Al2NP [P-6m2, No. 187] was studied in MACE-MPA-0+D3(BJ) (machine-learned potential) (remark: without LO-TO splitting), where its highest zone-center phonon frequency equals 699 cm-1.
Within DFT (PBEsol), tetragonal Ni3La4O10 is found to have a net magnetic moment of 0.0 μB/atom.
Within revPBE, NbZrHfN3 [Imm2, No. 44] is found to have a formation energy of -1.5 eV/atom.
SnSi6C7 [R3m, No. 160] (-1.5% strain applied along the [11-20] axis) was studied in GFN1-xTB (tight binding), where its computed band gap equals 1.8 eV.
Within DFT (PBEsol), AgBeN [P21/c] is found to have a computed smallest direct gap of 1.302 eV.
Measurements on SiC (3C, F-43m) find a smallest direct gap of 6.0 eV (298 K). Within DFT (PBE), 15R-SiC [R3m, No. 160] is found to have a computed smallest direct gap of 3.262 eV.
Within PBE+D3(BJ), InCuGeSe4 [I-4, No. 82] (under biaxial strain of +2% in the (001) plane, other dimensions fixed) is found to have an energy relative to the unstrained cell of 4.667 meV/atom and a mean in-plane stress, positive in tension of 1.411 GPa.
NbTiBa2O6 [P4/mmm, No. 123] (pressure: 5 GPa) was studied in MACE-MPA-0 (machine-learned potential), where its lowest optical phonon at the zone centre (negative if imaginary) equals 82.93 cm⁻¹.
SnPbCl4 [R-3m, No. 166] ((11-20) biaxial strain, ε = -3.6%) was studied in PBE0@PBE, where its computed smallest direct gap equals 4.720 eV.
Zn2CdMgSi2O8 [C2, No. 5] ((010) biaxial strain, ε = -1%) was studied in WC (remark: doubtful), where its hole mass (harmonic mean over directions) equals 4.316 m_e.
In3NP2 [Pm] (-0.8% biaxial strain in the (001) plane) was studied in PET-OMat-S (machine-learned potential), where its volume equals 22 Å³/atom.
Within SevenNet-l3i5+D3(BJ) (machine-learned potential), K2ClBr [R-3m] (+3% uniaxial strain along [11-20], other dimensions held) is found to have an energy relative to the unstrained cell of 2.441 meV/atom and a uniaxial stress, positive in tension of 0.762 GPa.
A 2D sheet of PbI2 (biaxially strained in plane by +1%) was studied in DFT (PBEsol), where its energy relative to the unstrained cell equals 0.664 meV/atom and its mean in-plane stress, positive in tension equals 0.181 N/m.
ordered Ge0.3Si0.7 [Cm, No. 8] was studied in SevenNet-l3i5 (machine-learned potential), where its shear modulus (Hill average) equals 43.06 GPa, its Young's modulus (Hill average) equals 110.3 GPa, its Poisson's ratio (Hill average) equals 0.281, its Vickers hardness (empirical estimate) equals 6.502 GPa, its longitudinal speed of sound in a polycrystal equals 6.619 km/s and its transverse speed of sound in a polycrystal equals 3.654 km/s.
ordered CdSe0.5Te0.5 [P3m1, No. 156] was studied in DFT (PBE), where its elastic constant C33 equals 67.19 GPa, its elastic constant C44 equals 11.49 GPa, its Poisson's ratio (Hill average) equals 0.345, its longitudinal speed of sound in a polycrystal equals 3.249 km/s, its transverse speed of sound in a polycrystal equals 1.579 km/s and its elastic Debye temperature equals 164.7 K.
Experiment gives MoP (P-6m2) at ambient pressure a volume of 14.35 Å³/atom (diffraction). Within DFT (PBEsol), MoP [P-6m2] (at 10 GPa) is found to have a volume of 14 Å³/atom.